Computed values

Formula & Symmetry & System & Theory & Remark & Result & experiment \\
\hline
BC8 silicon & - & [001] axis strained uniaxially by +2.4% & r²SCAN & - & cell volume per atom 18.7 A^3/atom & unstrained Si (Ia-3): volume = 18.26 Å³/atom (diffraction) \\
La$_2$Pd$_4$GaAl$_3$ & #115 & [001] axis strained uniaxially by -2.4% & PET-OMAD-S (machine-learned potential) & - & cell volume per atom 19.2 A^3/atom & - \\
RbLiZnTe$_2$ & #119 & - & LDA & - & arithmetic mean of the Voigt and Reuss shear moduli 17.39 GPa; polycrystalline Young's modulus (Hill) 44.02 GPa; elastic stiffness coefficient c$_{11}$ 66.82 GPa; elastic stiffness coefficient c$_{12}$ 13.06 GPa; elastic stiffness coefficient c$_{13}$ 19.23 GPa & - \\
Sc6ZrTiO2 & Cm & on the lattice of Sc6HfZrO2 & PBEsol+DMFT & - & maximum dynamically screened moment of a d shell in the paramagnetic state 0.541 μB; largest instantaneous d-shell magnetic moment 1.769 μB; mass enhancement m*/m 1.115 & - \\
PtNi3SiGe & P-6m2 & - & HSE06 & doubtful: it includes the strain energy of another functional's geometry & ΔE$_f$ -0.36 eV/atom & - \\
Al2Se3 & Pna21 & -1.6% uniaxial strain along [100] & r²SCAN & doubtful & effective mass of electrons 0.44 m₀ & - \\
HgZnSSe & #160 & under biaxial strain of -3% in the (0001) plane & Stillinger-Weber (force field) & without LO-TO splitting & highest Γ-point phonon frequency 441 cm^-1 & - \\
C₆H₁₈AlCl₃N₂ & Pnma, orthorhombic & +2% [100] uniaxial strain, lateral dimensions fixed & HSE06+D3 & - & nearest-neighbor distance averaged over all atoms 1.260 Å; shortest Al–neighbor distance in the first coordination shell 2.171 Å; longest Al bond length in the first coordination shell 2.187 Å & - \\
NiTi austenite & - & at p = 8 GPa & WC & - & average DOS within approximately ±0.2 eV of the Fermi level 1.307 states/eV per atom; mean magnitude of the group velocity on the Fermi surface 3.602 10⁵ m/s & - \\
VPd$_6$In & #123 & - & r2SCAN+D3(BJ) & - & magnetization M 0.14 Bohr magnetons per atom & - \\
MoPO₅ & C2/c & - & N12 & - & magnetization M 0.14 Bohr magnetons per atom & - \\
WAu4 & I4/mmm & - & r²SCAN & - & cell volume per atom 17.0 A^3/atom & - \\
Zn$_6$STe$_5$ & #156 & +3% biaxial (10$\bar{1}$0) strain at constant perpendicular cell length & GW (G₀W₀@PBEsol) & - & calculated bandgap 1.07 eV & - \\
Ru$_7$Co & #225 & +1.6% biaxial (001) strain at constant perpendicular cell length & r²SCAN & - & nearest-neighbor distance averaged over all atoms 2.672 Å; shortest Ru–neighbor distance in the first coordination shell 2.672 Å; longest Ru bond length in the first coordination shell 2.693 Å & - \\
paraelectric barium monoaluminate & - & - & B3PW91 & - & calculated bandgap 5.97 eV & BaAl2O4 (P63): band gap = 5.8 eV (approximate) \\
Li$_3$Cu$_3$P$_2$S$_8$ & #1 & - & PBEsol & - & ΔE$_f$ -0.65 eV/atom & - \\